First-principles data

According to r2SCAN+rVV10, silicon-site antimony (Sb_Si) in MnCo2Si in P4/mmm (1 in 8) has a N(E) within ~0.4 eV of EF of 0.309 states/eV per atom, a degree of spin polarisation around EF of 87.47 %, a net μ_spin per cell of 41 Bohr magnetons and a largest on-site spin moment of 3.250 Bohr magnetons. According to DFT-HSE06, Pb4SnS5 in I4/m has a calculated band-gap energy of 0.53 eV. As measured, Pb0.8Sn0.2S (alloy, Pnma) has a band gap of 1.22 eV (295 K, diffuse reflectance). According to DFT-PBEsol, a neutral titanium-site vacancy (V_Ti) (site 2 of 2) in SrPbTi2O6 in C2/m (40-atom cell, from the pure elements) has a formation energy E_f of 10.97 eV. At the SevenNet-0 (machine-learned potential) level, BaSrMgGa2As4 in Cm shows a B0 of 41 GPa. At the PET-OMat-S (machine-learned potential) level, CoRhAs2 in Pmn21 shows an atomic volume of 14.8 A^3/atom. According to DFT-r2SCAN, neutral interstitial zinc (Zn_i) in Sr3Pt7Zn2 in C2/m (48-atom cell) has a maximum atomic displacement in the host lattice of 0.940 Å. At the DFT-PBEsol level, Rb2AgPS4(100) in P-1 (11.5 Å film) shows a γ_surf of 0.25 J/m2. According to DFT-r2SCAN, SrPt2GaGe(100) in P4/nmm (4.3 Å film) has an average nearest-neighbour interatomic distance of 2.578 Å, a geometric slab thickness excluding atomic radii of 2.955 Å and a minimum interatomic distance of 2.455 Å. According to DFT (LDA), the (100) surface of UCuSb2 in P4/nmm (8.6 Å film) has a N(E) within ~0.2 eV of EF of 2.658 states/eV per atom, a degree of spin polarisation around EF of 77.22 % and a largest on-site spin moment of 2.111 Bohr magnetons. At the v2-sregTM level, MnRuBi3P in Pm (remark: not the ground state) shows a calculated band-gap energy of 0.00 eV. At the DFT-PBEsol level, a neutral N vacancy (site 3 of 6) in Cr3NbTi2N6 in P3m1 (48-atom cell) shows a N(E) within ~0.4 eV of EF of 0.560 states/eV per atom, a degree of spin polarisation around EF of 24.10 %, a net μ_spin per cell of 25.42 Bohr magnetons and a largest on-site spin moment of 2.086 Bohr magnetons. According to HSEsol, the (11-20) surface of NiCuF6 in R-3 (9.7 Å film) has a largest on-site spin moment of 2.196 Bohr magnetons. At the MGGAC level, La2O3(0001) in R-3c (10.3 Å film) shows an ionization potential (IP) of 3.03 eV. At the PET-MAD-S 1.6 (machine-learned potential) level, Al6AsSb5 in C2 shows a lowest zone-center optical phonon frequency (negative if imaginary) of 64.94 cm⁻¹. At the DFT-r2SCAN level, the (100) surface of Fe3PtNi2 in Pmma (7.3 Å film) shows a net spin moment of 1.82 μ_B/atom. At the PET-OMat-S (machine-learned potential) level, Zr2Co2Sn(100) in P4/mbm (7.1 Å film) shows a γ_surf of 1.49 J/m2. At the r2SCAN+rVV10 level, a neutral niobium-site vacancy (V_Nb) (site 1 of 2) in Nb4GeSe8 in P-1 (26-atom cell) shows an average nearest-neighbor outward relaxation at the defect site of 0.063 Å and a maximum atomic displacement in the host lattice of 0.713 Å. At the DFT-r2SCAN level, the (001) surface of Ta6Mo5Co in Immm (13.5 Å film) shows a γ_surf of 3.03 J/m2. According to DFT-PBEsol, V2CrC2 in Cmc21 has an atomic volume of 9.3 A^3/atom. At the DFT-r2SCAN level, MgAuCu2 in P4/mmm shows a cell length a of 3.859 Å and a cell parameter along the c axis of 3.862 Å. According to DFT-HSE06, platinum-site tungsten (W_Pt) (site 1 of 2) in Pt3Al in I4/mcm (16.7% W) has a N(E) within ~0.4 eV of EF of 0.578 states/eV per atom. According to r2SCAN+D4, a sheet of SiTe in Cmc21 (1 layer) has an ionization potential (IP) of 4.61 eV. At the mBEEF level, LiSr4Ta3O12 in Im-3m shows a ΔEf of -3.16 eV per atom. At the PBEsol+DMFT level, yttrium-site niobium (Nb_Y) in perovskite YScO3 (25% Nb) shows a largest paramagnetic-state d-shell local moment at long times of 1.742 Bohr magnetons and an instantaneous d-shell moment (maximum over sites) of 2.033 Bohr magnetons. According to DFT-HSE06, silicon-site boron (B_Si) (site 4 of 6) in Si6Ge5Sn in Pm (1 in 24) has a calculated HOMO-LUMO gap of 0.000 eV. According to DFT-r2SCAN, Mn substituting for Cd in wurtzite CdSe in P63mc (1 in 18) has a net μ_spin per cell of 5 Bohr magnetons and a largest on-site spin moment of 4.457 Bohr magnetons. According to HISS, a neutral magnesium-on-lanthanum antisite defect (Mg_La) in MgLaNi2Si2 in P-3m1 (24-atom cell) has a N(E) within ~0.4 eV of EF of 0.392 states/eV per atom. According to DFT-r2SCAN, ZnTiNb2O8 in P2 has a cell length a of 4.696 Å, a lattice constant b of 5.688 Å and a cell parameter along the c axis of 4.960 Å. According to GW (G0W0@PBE), a thin (010)-oriented layer of KLi2Sb (about 14 Å thick (on the ordered crystal's own axes)) has a calculated smallest direct gap of 2.011 eV. At the DFT (LDA) level, ZnIn2SnSb4(100) in I-42m (16.0 Å film) shows an electron affinity of 4.57 eV. According to DFT-PBEsol, a (110) film of V2MoPd (about 11 Å thick, with Pt for the outermost Pd) has an average nearest-neighbour interatomic distance of 2.533 Å, a thickness between the outermost atoms of 8.575 Å and a substituent–host nearest-neighbor distance in the film of 2.537 Å. According to DFT-HSE06, a neutral yttrium-site vacancy (V_Y) (site 3 of 3) in Y6TaNbO14 in C2/m (44-atom cell) has a calculated largest gap near EF of 2.188 eV, a calculated HOMO-LUMO gap of 2.155 eV, a net μ_spin per cell of 3 Bohr magnetons and a largest on-site spin moment of 0.866 Bohr magnetons.